Crystal, Space group, System, expt., Theory, Theoretical E_g^dir [eV]
rhombohedral BiSbSeTe₂, R3m, "sheet, 3 layers", -, PBE0@PBE, 0.873
rhombohedral cadmium dichloride (CdCl₂), R3̄m, "sheet, 2 layers", "bulk CdCl2 (R-3m): band gap = 6.4 eV (single crystal, near-normal-incidence reflectance)", rev-vdW-DF2, 3.570